First-principles data

Compound & Symmetry & System & Method & Remark & Result & expt. \\
\hline
ScAl₂B₆ & P6/mmm & - & TM & - & cell volume per atom 8.8 Å^3/atom & - \\
NiAlH₆ & R-3 & - & BEEF-vdW & doubtful: it relaxed to a cell whose proportions differ from the given one's by over 8% & average DOS within approximately ±0.2 eV of the Fermi level 0.178 states/eV per atom & - \\
Mg₆TaNbN₆ & Amm2 & - & LDA+SOC & - & formation energy -1.00 eV/atom & - \\
ZrSnO₄ & Cmmm & - & HSE06 hybrid DFT & - & calculated band gap 3.89 eV & - \\
CdZn₂HgSeTe₃ & Cm & - & DFT (PBEsol) & - & polycrystalline shear wave velocity 1.700 km s⁻¹; Debye temperature from elastic constants 183.7 K & - \\
LaHg₃Al & I4mm & +1% (001) biaxial strain & r2SCAN meta-GGA & - & unit-cell parameter a 4.678 angstrom; lattice constant c 11.13 angstrom; crystallographic density D_x 10.46 g/cm³; mean NN distance 2.783 angstrom; smallest first-neighbour distance of lanthanum 3.505 angstrom; longest La–neighbour distance in the first coordination sphere 3.724 angstrom & - \\
PbP & P-3m1 & - & OFR2 & - & Fermi-surface average of v_F 7.572 10⁵ m/s & - \\
CuAl₄Si & R-3m & in the PtAl₄Si lattice & OFR2 & - & average DOS within approximately ±0.2 eV of the Fermi level 0.307 states/eV per atom & - \\
Pt₂CoAl₃ & P4/mmm & +1.5% uniaxial deformation along [110] & PET-OMAD-S (machine-learned potential) & - & wavenumber of the lowest-lying optical phonon at the Brillouin zone centre (negative if imaginary) 54.22 cm-1 & - \\
Na₂Ga₂OSe₃ & C2 & -0.5% uniaxial deformation along [010] & HISS+SOC & - & calculated band gap 3.22 eV & - \\
ordered SrSe₂.₅S₀.₅ & P1 & - & r2SCAN meta-GGA & - & harmonic mean of the directional hole effective masses 0.602 m₀; largest normal-mode wavenumber at the simulation cell's Brillouin-zone center 367.7 cm-1; ΔH_mix relative to SrSe₃ (Pc) and SrS₃ (Pc) 20.09 meV/atom & - \\
Ni3Sn4 & C2/m & at 5 GPa & DFT (PBEsol) & - & cell volume per atom 16.8 Å^3/atom & Ni3Sn4 (C2/m) at ambient pressure: volume 17.86 Å³/atom (diffraction) \\
In₂Al₅P₃As₄ & R3m & - & DFT (PBEsol) & without LO-TO splitting & highest-frequency Γ mode without LO–TO splitting 446 cm-1 & - \\
ZnGeS₂ & P3m1 & - & DFT-LDA & - & harmonic mean of the directional hole effective masses 0.700 m₀ & - \\
SrGa₆ & P4/mmm & - & optPBE-vdW & - & average DOS within approximately ±0.2 eV of the Fermi level 0.361 states/eV per atom & - \\
Al2GeS & I-42d & -0.5% biaxial strain in the (110) plane & DFT (PBEsol) & - & wavenumber of the lowest-lying optical phonon at the Brillouin zone centre (negative if imaginary) 86.25 cm-1 & - \\
CdHg3Te4 & I-42m & - & DFT (PBEsol) & - & cell volume per atom 34.4 Å^3/atom & - \\
weberite-type La₃TaO₇ & - & -0.5% uniaxial deformation along [100] & r2SCAN meta-GGA & - & cell volume per atom 15.0 Å^3/atom & - \\
CdHg₂Zn₂Se₅ & I-4m2 & +2% (001) biaxial strain, out-of-plane dimension fixed & r2SCAN meta-GGA & without LO-TO splitting & highest-frequency Γ mode without LO–TO splitting 202 cm-1 & - \\
Nb₄TaTi₃Si₄ & C2/m & - & OFR2 & doubtful: it includes the strain energy of another functional's geometry & ΔH_mix relative to NbTiSi (I4/mmm) and NbTaSi (I4/mmm) -6.973 meV/atom & - \\
BaSiN₂ & I-42d & +1.6% (110) biaxial strain & SCAN & - & E_strain 3.330 meV/atom; mean in-plane normal stress in the tension-positive convention 2.436 GPa & - \\
HfNbPd & P4/nmm & - & r2SCAN meta-GGA & - & average DOS within approximately ±0.2 eV of the Fermi level 0.742 states/eV per atom; c-axis Drude plasma frequency 4.101 eV; ρ_0λ averaged over transport directions 12.09 10⁻¹⁶ Ω m²; ρλ perpendicular to the c-axis 11.34 10⁻¹⁶ Ω m²; c-axis resistivity–mean free path product 13.93 10⁻¹⁶ Ω m² & - \\
BaB2SnO6 & R-3 & - & DFT (PBEsol) & without LO-TO splitting & highest-frequency Γ mode without LO–TO splitting 1222 cm-1 & - \\
Nb3TiCN2 & Immm & - & DFT (PBEsol) & - & cell volume per atom 11.7 Å^3/atom & - \\
Ti₂CuPd₅ & I4/mmm & -3.6% (001) biaxial strain & DFT (PBEsol) & without LO-TO splitting & highest-frequency Γ mode without LO–TO splitting 271 cm-1 & - \\
Sn₄CdSeTe₄ & R3m & - & DFT (PBEsol) & doubtful: differences from other cells or methods may come from unequal k-meshes, smearings or other settings; without LO-TO splitting & highest-frequency Γ mode without LO–TO splitting 135 cm-1 & - \\
HgInBiSe & R3m & - & r2SCAN meta-GGA & - & cell volume per atom 34.4 Å^3/atom & - \\
Pb₄Zn₂SnTe₇ & R3m & - & MACE-MPA-0 (machine-learned potential) & without LO-TO splitting & highest-frequency Γ mode without LO–TO splitting 143 cm-1 & - \\
SnZn3Se2STe & Cm & - & DFT (PBEsol) & - & cell volume per atom 24.6 Å^3/atom & - \\
Ba₂SrAs₂ & P-3m1 & +1.5% (0001) biaxial strain, out-of-plane dimension fixed & PET-OMAD-S (machine-learned potential) & - & wavenumber of the lowest-lying optical phonon at the Brillouin zone centre (negative if imaginary) 66.18 cm-1 & - \\
LiGeNO & R3m & - & SCAN+rVV10 & doubtful: the cell isn't fully relaxed & harmonic mean of the directional hole effective masses 1.258 m₀ & - \\
Ag₂CdGeS₄ & I-42m & in the Ag₂CdSnS₄ lattice & DFT (PBEsol) & - & wavenumber of the lowest-lying optical phonon at the Brillouin zone centre (negative if imaginary) 43.40 cm-1 & - \\